First-principles data

PET-OMat-S (machine-learned potential) run on HgZr2Mg2 (space group #139) finished: elastic constant C44 = 53.98 GPa, Poisson's ratio (Hill average) = 0.331
DFT-PBEsol run on Cu2BaSiS4 (space group #121), lattice fixed to that of SrCu2SiS4 (remark: without LO-TO splitting) finished: top optical phonon = 535 cm-1
DFT-HSE06 run on GaZn3Zr2 (space group #25) (remark: without LO-TO splitting) finished: top optical phonon = 254 cm-1
r2SCAN+D3(BJ) run on HgLiFrS2 (space group #119) finished: hole mass (harmonic mean over directions) = 0.588 m_e
PET-OMAD-S (machine-learned potential) run on HgCd2MgS2Se2 (space group #6) finished: bulk modulus = 53 GPa
MACE-MPA-0 (machine-learned potential) run on Rh5WMo2 (space group #38) finished: volume = 14.5 Å³/atom
DFT-r2SCAN run on Ge2SnS2Te (space group #156) finished: lowest optical phonon at the zone centre (negative if imaginary) = 47.20 cm⁻¹
PET-OMAD-S (machine-learned potential) run on GaTa3 (space group #123) finished: energy of formation = -0.16 eV/atom
DFT-r2SCAN run on CoScHf (space group #46) (remark: doubtful) finished: energy of mixing from Sc2Co and Hf2Co in the I4/mcm structure = 31.69 meV/atom
mBEEF run on Lu4Ba3O9 (space group #155), (0001) plane strained biaxially by +2% finished: theoretical band gap = 3.86 eV; vs observed: unstrained Lu4Ba3O9 (R3): band gap 5.64 eV (powder, diffuse reflectance)
DFT-r2SCAN run on Zn2SeTe (space group #115), uniaxial [001] strain of +1% finished: energy relative to the unstrained cell = 0.698 meV/atom, uniaxial stress, positive in tension = 0.446 GPa
DFT-HSE06 run on Mg6Ni3RhCo2 (space group #71), (001) plane strained biaxially by +1% finished: volume = 13.9 Å³/atom
DD-r2SCANH run on V4I5Br3 (space group #8) (remark: not the ground state) finished: theoretical band gap = 4.00 eV
optB88-vdW run on Sc2S (space group #129), (100) plane strained biaxially by +0.75% finished: density of states within about 0.2 eV of the Fermi level = 0.817 states/eV per atom
DFT (LDA) run on monoclinic SnCu2S3, pressurized to 3 GPa finished: volume = 18.6 Å³/atom; vs observed: SnCu2S3 (Cc) at ambient pressure: volume 20.11 Å³/atom (diffraction)
DFT-PBEsol run on GaBiS3 (space group #11) (remark: without LO-TO splitting) finished: top optical phonon = 403 cm-1